Computed values

Q: What does DFT-PBEsol give for Co2LaCeSi2 in P4mm, #99 (+1% equibiaxial strain in (001))?
A: The cell length a is 4.023 angstrom, the c-axis lattice parameter is 6.831 angstrom, the theoretical density is 6.806 g cm⁻³, the ⟨dNN⟩ is 2.531 angstrom, the shortest Co–neighbor distance in the first coordination shell is 2.309 angstrom and the maximum first-shell bond length around cobalt is 2.338 angstrom.

Task: estimate the DFT-PBEsol result for Ga2Co3Mn3N2 in Pmmm, #47.
Answer: cell length a 3.701 angstrom, unit-cell parameter b 3.713 angstrom, c-axis lattice parameter 7.403 angstrom, theoretical density 8.310 g cm⁻³, ⟨dNN⟩ 1.997 angstrom and shortest Co–neighbor distance in the first coordination shell 1.838 angstrom

Q: What does DFT-PBEsol give for FeB-type MnB in Pnma (+1.5% biaxial strain in the (001) plane)?
A: The cell length a is 5.441 angstrom, the unit-cell parameter b is 3.007 angstrom, the c-axis lattice parameter is 4.035 angstrom, the theoretical density is 6.614 g cm⁻³, the ⟨dNN⟩ is 1.978 angstrom and the shortest Mn–neighbor distance in the first coordination shell is 2.142 angstrom.
When MnB (Pnma) is measured, a = 5.58, b = 2.98, c = 4.15 Å (room-temperature XRD, on the paper's own axes). When unstrained MnB (FeB type, Pnma) is measured, the density is 6.37 g/cm³ (X-ray density, X-ray diffraction).

Task: estimate the DFT-PBEsol result for BiLiSeTe in Pmn21, #31.
Answer: cell length a 4.462 angstrom, unit-cell parameter b 11.51 angstrom, c-axis lattice parameter 4.174 angstrom, theoretical density 6.545 g cm⁻³, ⟨dNN⟩ 2.710 angstrom and shortest Bi–neighbor distance in the first coordination shell 2.810 angstrom

Q: What does DFT-PBEsol give for ZnCdS2 in Cm, #8?
A: The cell length a is 14.58 angstrom, the unit-cell parameter b is 3.935 angstrom, the c-axis lattice parameter is 6.882 angstrom, the theoretical density is 4.588 g cm⁻³, the ⟨dNN⟩ is 2.374 angstrom and the lattice parameter β (conventional cell) is 117.5 degrees.

Q: What does DFT-PBEsol give for NiPdCoMn in Pmm2, #25?
A: The cell length a is 2.635 angstrom, the unit-cell parameter b is 3.557 angstrom, the c-axis lattice parameter is 5.200 angstrom, the theoretical density is 9.506 g cm⁻³, the ⟨dNN⟩ is 2.460 angstrom and the shortest Mn–neighbor distance in the first coordination shell is 2.411 angstrom.

Task: estimate the DFT-PBEsol result for Cd5PbS2Se4 in Cm, #8.
Answer: cell length a 18.70 angstrom, unit-cell parameter b 4.273 angstrom, c-axis lattice parameter 8.726 angstrom, theoretical density 5.584 g cm⁻³, ⟨dNN⟩ 2.601 angstrom and lattice parameter β (conventional cell) 101.3 degrees

Q: What does DFT-PBEsol give for La2Sr3K2O7 in Immm, #71 (-1.2% strain applied along the [100] axis)?
A: The cell length a is 3.713 angstrom, the unit-cell parameter b is 4.987 angstrom, the c-axis lattice parameter is 27.22 angstrom, the theoretical density is 4.815 g cm⁻³, the ⟨dNN⟩ is 2.402 angstrom and the shortest O–neighbor distance in the first coordination shell is 2.280 angstrom.

Q: What does DFT-PBEsol give for FeNi in C2/m, #12?
A: The cell length a is 8.198 angstrom, the unit-cell parameter b is 2.477 angstrom, the c-axis lattice parameter is 4.323 angstrom, the theoretical density is 8.802 g cm⁻³, the ⟨dNN⟩ is 2.425 angstrom and the lattice parameter β (conventional cell) is 100.1 degrees.
In the lab, FeNi (tetrataenite, P4/mmm) shows a density of 8.275 g/cm³ (calculated from cell).

Q: What does DFT-PBE give for thortveitite-type In2Ge2O7 in C2/m, #12?
A: The cell length a is 6.765 angstrom, the unit-cell parameter b is 8.972 angstrom, the c-axis lattice parameter is 5.009 angstrom, the theoretical density is 5.448 g cm⁻³, the ⟨dNN⟩ is 1.838 angstrom and the lattice parameter β (conventional cell) is 102.5 degrees.
As measured, it has a = 6.647, b = 8.773, c = 4.918 Å (300 K, X-ray diffraction, on the paper's own axes).

Q: What does DFT (r2SCAN) give for Ga6AlP2As5 in R3m?
A: The cell length a is 3.965 angstrom, the c-axis lattice parameter is 67.96 angstrom, the theoretical density is 4.748 g cm⁻³, the ⟨dNN⟩ is 2.412 angstrom, the shortest As–neighbor distance in the first coordination shell is 2.435 angstrom and the maximum first-shell bond length around arsenic is 2.454 angstrom.

Task: estimate the PBE+D3(BJ) result for Hf3Te4 in R-3m, #166.
Answer: cell length a 3.742 angstrom, c-axis lattice parameter 46.47 angstrom, theoretical density 9.243 g cm⁻³, ⟨dNN⟩ 2.839 angstrom, shortest Hf–neighbor distance in the first coordination shell 2.833 angstrom and maximum first-shell bond length around hafnium 3.183 angstrom

Q: What does DFT-PBE give for anti-NiAs-type NbN?
A: The cell length a is 2.984 angstrom, the c-axis lattice parameter is 5.567 angstrom, the theoretical density is 8.273 g cm⁻³ and the ⟨dNN⟩ is 2.215 angstrom.
When it is measured, a = 2.968, c = 5.535 Å (δ', anti-NiAs type, nominal formula, NbNx). When NbN (phase not stated) is measured, the density is 8.26 g/cm³ (pycnometry).

Task: estimate the DFT-PBE result for Ti2Mo5CrN8 in P3m1 (+1% biaxial strain in the (0001) plane).
Answer: cell length a 2.878 angstrom, c-axis lattice parameter 22.16 angstrom, theoretical density 7.728 g cm⁻³, ⟨dNN⟩ 2.141 angstrom, shortest N–neighbor distance in the first coordination shell 2.080 angstrom and maximum first-shell bond length around nitrogen 2.249 angstrom

Q: What does DFT-PBE give for Co4Cr7VAs12 in Pm, #6?
A: The cell length a is 5.533 angstrom, the unit-cell parameter b is 3.485 angstrom, the c-axis lattice parameter is 18.36 angstrom and the lattice parameter β (conventional cell) is 90.30 degrees.

Task: estimate the DFT-PBE result for Pt2Si3 in P63/mmc, #194.
Answer: cell length a 3.939 angstrom, c-axis lattice parameter 12.09 angstrom, theoretical density 9.699 g cm⁻³, ⟨dNN⟩ 2.478 angstrom, shortest Si–neighbor distance in the first coordination shell 2.434 angstrom and maximum first-shell bond length around silicon 2.652 angstrom
In the lab, Pt2Si3 (P63/mmc) shows a = 3.841, c = 11.924 Å (film, X-ray diffraction).